crystal & space group & system & method & remark & top optical phonon [cm⁻¹] & measured \\
\hline
zinc blende ZnS & F$\bar{4}$3m, cubic & - & LDA & without LO-TO splitting & 292 & highest zone-centre phonon 277 cm⁻¹ (Raman scattering at room temperature) \\
Hf2Ge & I4/mcm & - & PET-OMAD-S (machine-learned potential) & without LO-TO splitting & 227 & - \\
trigonal AuCuAl$_{2}$ intermetallic & P3m1, trigonal & - & r2SCAN & without LO-TO splitting & 347 & - \\
tetragonal Ga$_{2}$AlPSb$_{2}$ & I$\bar{4}$m2, tetragonal & - & PBEsol & without LO-TO splitting & 352 & - \\
YScAlN3 & P3m1 & - & PET-OMat-S+D3(BJ) (machine-learned potential) & without LO-TO splitting & 668 & - \\
wurtzite BP & - & P = 6 GPa & GFN1-xTB (tight binding) & without LO-TO splitting & 819 & BP (zinc blende, F-43m) at ambient pressure: highest zone-centre phonon 794 cm⁻¹ (300 K, Raman scattering) \\
L12 LuPd$_{3}$ & - & - & PBEsol & without LO-TO splitting & 183 & - \\
Mo2CGe & P-6m2 & - & r2SCAN & without LO-TO splitting & 569 & - \\
HfNiSi & F-43m & - & PET-OMAD-S (machine-learned potential) & without LO-TO splitting & 305 & - \\
tetragonal potassium gold fluoride KAuF$_{4}$ & I4/mcm, tetragonal & - & PBEsol & without LO-TO splitting & 587 & - \\
KICl2 & R-3m & - & PET-OMat-S (machine-learned potential) & without LO-TO splitting & 239 & - \\
gamma-TiAl & P4/mmm & at 5 GPa & EAM (force field) & without LO-TO splitting & 322 & - \\